Compound; Space group; System; experimental value; Theory; Remark; Result
RbSnP; R3m; -; -; MACE-MPA-0 (machine-learned potential); -; "elastic constant C44 18.25 GPa; Poisson's ratio (Hill average) 0.241; longitudinal speed of sound in a polycrystal 3.724 km/s; transverse speed of sound in a polycrystal 2.176 km/s; elastic Debye temperature 228.8 K"
VS₂; R3̄m; +0.8% biaxial strain parallel to (0001); unstrained VS2 (P-3m1): highest zone-centre phonon = 390 cm⁻¹ (powder, 5 K, far-infrared absorption in a CsI pellet); HSE06+D3(BJ); without LO-TO splitting; highest zone-center phonon 463 cm-1
Ta₂V₂CN₃; Pmm2; -; -; DFT-r2SCAN; -; volume 9.9 Å³/atom
InSnSb; F4̄3m; using the InSnBi cell parameters; -; DFT (LDA); -; "density of states within about 0.2 eV of the Fermi level 0.402 states/eV per atom; mean Fermi velocity 6.436 10⁵ m/s"
TaIrCo; P6₃/mmc; -; -; WC; -; density of states within about 0.2 eV of the Fermi level 0.727 states/eV per atom
TiIrRhPt; Pmmm; uniaxial strain ∥ [100]: +3%, transverse dimensions constant; -; DFT-HSE06; -; "density of states within about 0.2 eV of the Fermi level 0.317 states/eV per atom; mean Fermi velocity 6.818 10⁵ m/s; energy relative to the unstrained cell 18.29 meV/atom; uniaxial stress, positive in tension 13.29 GPa"
Ta₂TiFe₃Co₃Si₃; Imm2; -; -; DFT-r2SCAN; -; formation energy -0.43 eV/atom
SrO2; Cmcm; -1% biaxial strain in the (001) plane; unstrained SrO2 (I4/mmm): density = 4.78 g/cm³; DFT-r2SCAN; -; "lattice constant c 4.913 Å; density 3.869 g/cm³; mean distance to the nearest neighbour 1.818 Å; shortest distance from Sr to its first shell of neighbours 2.470 Å; longest distance from Sr to its first shell of neighbours 2.577 Å; strain normal to the (001) plane 0.402 %"
NaYIn₂Cl₆; R3; using the NaScIn₂Cl₆ cell parameters; -; DFT-r2SCAN; without LO-TO splitting; highest zone-center phonon 295 cm-1
In2AlGaSSe3; Cm; -; -; DFT (LDA); -; "hole mass (harmonic mean over directions) 0.235 m_e; shear modulus (Hill average) 17.63 GPa; Young's modulus (Hill average) 44.43 GPa; highest zone-centre vibration of the computed cell 380.4 cm⁻¹; Poisson's ratio (Hill average) 0.260"
Au₂AgZn; P4/mmm; P = 16 GPa; -; HISS; -; volume 15.1 Å³/atom
Cu₃AsSe₄; I4̄2m; -; -; DFT-r2SCAN; -; volume 21.4 Å³/atom
ScCo4Zn; F-43m; -; -; DFT-HSE06; -; volume 13.8 Å³/atom
Al₃PAs₂; Imm2; -1.5% biaxial strain parallel to (001); -; DFT-r2SCAN; without LO-TO splitting; highest zone-center phonon 431 cm-1
MnPd₅; Cmmm; -; -; DFT-PBEsol; -; lowest optical phonon at the zone centre (negative if imaginary) 128.3 cm⁻¹
Fr₃CsAt₄; Im3̄m; -; -; r2SCAN+D3(BJ)-ATM; -; electron effective mass 0.22 m_e